{"formula": "PtPdGeSi", "sg": "Pm", "case": "-1% uniaxial strain along [100]", "xc": "DFT (PBEsol)", "longest Si bond length in the first coordination shell [Å]": 2.893, "mean strain normal to the load axis [%]": 0.354}
{"formula": "trigonal ordered GaTe0.5Se0.5", "sg": "#156", "case": "-0.8% uniaxial strain parallel to [11-20]", "xc": "HSE06@PBE", "calculated direct gap Eg,dir [eV]": 0.725, "observed": "GaTe0.5Se0.5 (alloy, monoclinic, C2/m): band gap 1.8 eV (nanostructure, photoluminescence)"}
{"formula": "2H-Ge", "case": "under biaxial strain of +1.5% in the (0001) plane", "xc": "DFT (PBEsol)", "average volume per atom [Å³ per atom]": 24, "observed": "unstrained Ge (Fd-3m): volume 22.63 Å³/atom (298 K, diffraction)"}
{"formula": "rhombohedral ZrHfAl4C5", "sg": "#160", "case": "under biaxial strain of -3% in the (0001) plane", "xc": "PET-MAD-S 1.6 (machine-learned potential)", "average volume per atom [Å³ per atom]": 11}
{"formula": "Mg2PBr", "sg": "R3m", "case": "-2% biaxial strain in the (11-20) plane", "xc": "GW (G0W0@PBE)", "calculated VBM–CBM gap [eV]": 1.2}
{"formula": "KFe2P2", "sg": "I4/mmm", "xc": "DFT (PBE)", "remark": "doubtful", "near-Fermi-level density of states (DOS, window half-width ≈ 0.2 eV) [states/eV per atom]": 0.724}
{"formula": "orthorhombic Ta2NbSi6", "sg": "#21", "xc": "MACE-MPA-0 (machine-learned potential)", "bulk modulus B [GPa]": 246}
{"formula": "monoclinic AlInO3", "sg": "#9", "case": "+3% axial strain along [010] at fixed cross-section", "xc": "DFT (PBE)", "E(ε) − E(0) [meV atom⁻¹]": 5.382, "uniaxial normal stress (compression negative) [GPa]": 3.926}